Simulation summary

With MACE-MPA-0 (machine-learned potential), we obtain for a neutral Ge-on-Pd antisite (site 1 of 5) in Pd₁₂Ag₃Ge (palladium silver germanide) (P4/mmm) (32-atom supercell, referenced to the pure elements) a defect formation energy of -1.0 eV.
Calculations on the (001) facet of PdBiAs (palladium bismuth arsenide) (P2₁3) (film thickness 12.7 Å) with SCAN+rVV10 yield a work function of 4.6 eV.
With DFT (PBEsol), we obtain for the (112̄0) facet of Rb₂KAt₃ (P3̄m1) (film thickness 7.8 Å) a surface energy γ of 0.2 J/m^2.
Calculations on Sn4S7O (R3m) with r2SCAN meta-GGA yield a conduction-band effective mass of 0.45 m0.
Calculations on a neutral Y-on-Ga antisite (next to 5 Ga) in YAuGa₆ intermetallic (P4/mmm) (32-atom simulation cell) with TM yield a D(E) averaged from about 0.4 eV below to about 0.4 eV above E_F of 0.317 states/eV per atom.
With DFT (PBEsol), we obtain for the (100) surface of Bi2CuO4 (I4/mmm) (9.8 Å film) a work function of 4.8 eV. Experimentally, Bi2CuO4 (P4/ncc) has a work function of 5.79 eV (film, UPS secondary-electron cutoff).
Calculations on W₂Ni₅Pt intermetallic (C2) (intermediate pair configuration) with r2SCAN+SOC (remark: doubtful: it includes the strain energy of another functional's geometry) yield a binding energy E_b of the defect pair (negative for attraction) of -0.293 eV.
With r2SCAN meta-GGA, we obtain for the (112̄0) facet of NiCuAl₂ intermetallic (R3m) (film thickness 8.2 Å) a D(E) averaged from about 0.2 eV below to about 0.2 eV above E_F of 0.522 states/eV per atom.
With HSE06+D3(BJ), we obtain for a sheet of GeP (R3m) (4 layers) (remark: doubtful) a CBM depth below vacuum of 4.4 eV.
Calculations on a neutral Te-site vacancy in BaSrTe₂ (barium strontium telluride) (R3̄m) (28-atom supercell, referenced to the pure elements) with WC (remark: doubtful: it includes the strain energy of another functional's geometry) yield a defect formation energy of 5.1 eV.
Calculations on a neutral N-site vacancy (next to 1 B) in Al₃BN₂P₂ (P3m1) (32-atom simulation cell) with vdW-DF-cx yield a D(E) averaged from about 0.4 eV below to about 0.4 eV above E_F of 0.146 states/eV per atom.
With DFT-LDA, we obtain for a neutral F interstitial in B₂PSb (R3m) (32-atom supercell, referenced to the pure elements) (remark: doubtful: it includes the strain energy of another functional's geometry) a defect formation energy of -0.8 eV.
Calculations on the (101̄1) facet of MgZn₂N₂ (magnesium zinc nitride) (P3̄m1) (film thickness 12.8 Å) with HSEsol yield a theoretical band gap E_g of 1.3 eV.
With r2SCAN meta-GGA, we obtain for a (100) thin film of CaScTaIr₂ intermetallic (thickness of about 9 Å, with substitution of the outermost Ir by Ru) a work function of 3.6 eV.
With r2SCAN meta-GGA, we obtain for a neutral Mo-on-Ta antisite in TaNbMoP₃ (tantalum niobium molybdenum phosphide) (Cm) (36-atom simulation cell) a D(E) averaged from about 0.4 eV below to about 0.4 eV above E_F of 0.398 states/eV per atom.
Calculations on an Al atom occupying a Ga lattice site in Sc₂Cu₃Ga intermetallic (R3̄m) (sublattice concentration 1/4) with HSE06 hybrid DFT yield a substitution energy of 0.0 eV.